When In3GaSe3S (space group P3m1) (-1.2% biaxial strain in the (0001) plane) is calculated with PBE+D3(BJ), the lowest optical phonon at the zone centre (negative if imaginary) is 18.87 cm⁻¹.
When Ti3Nb2N5 (space group R-3m) is calculated with SevenNet-0 (machine-learned potential), the volume is 10 Å³/atom.
We ran DFT (PBEsol) on wurtzite gallium arsenide (+1% biaxial strain in the (10-10) plane) (remark: without LO-TO splitting) and found that its highest zone-center phonon frequency is 260 cm-1. As measured, GaAs (P63mc) has a highest zone-centre phonon of 267 cm⁻¹ (nanostructure, Raman scattering at room temperature).
When SrCaC2O6 (space group Pmc21) (+2.25% biaxial strain in the (001) plane, other dimensions held) is calculated with r2SCAN+D4 (remark: doubtful), the hole mass (harmonic mean over directions) is 4.064 m_e.
When Sn2PtS4Se2 (space group P-3m1) is calculated with rev-vdW-DF2, the lattice constant a is 3.704 Å, the lattice constant c is 16.86 Å, the density is 5.959 g/cm³ and the mean distance to the nearest neighbour is 2.568 Å.
When MnSiN2 (manganese silicon nitride) (space group Pna21) (+1% biaxial strain in the (010) plane, other dimensions held) is calculated with PET-OMat-S (machine-learned potential), the energy relative to the unstrained cell is 3.099 meV/atom and the mean in-plane stress, positive in tension is 4.423 GPa.
When GeSi5N8 (space group Pm) (-3% biaxial strain in the (001) plane, other dimensions held) is calculated with DFT (PBEsol), the calculated smallest direct gap is 4.514 eV.
When YNbC2 (space group R-3m) is calculated with MACE-MPA-0 (machine-learned potential) (remark: without LO-TO splitting), the highest zone-center phonon frequency is 552 cm-1.
When Ba2SrTi3O9 (space group P4mm) (+1% biaxial strain in the (100) plane) is calculated with DFT (PBE), the volume is 13 Å³/atom.
We ran PBE+U on Co2Al2O5 (space group P63/mmc) and found that its lattice constant a is 3.125 Å and its lattice constant c is 22.41 Å.
When MnFe2 (space group Fmmm) (-0.8% biaxial strain in the (010) plane) is calculated with DFT (PBE), the density of states within about 0.2 eV of the Fermi level is 1.135 states/eV per atom, the mean Fermi velocity is 3.080 10⁵ m/s, the spin polarisation near the Fermi level is 47.22 %, the largest spin moment on one atom is 2.128 μB, the energy relative to the unstrained cell is 1.800 meV/atom and the mean in-plane stress, positive in tension is -3.300 GPa.
We ran DFT (PBE) on MgCdF4 (space group Cmmm) (-3% biaxial strain in the (010) plane) and found that its energy relative to the unstrained cell is 20.55 meV/atom and its mean in-plane stress, positive in tension is -8.035 GPa.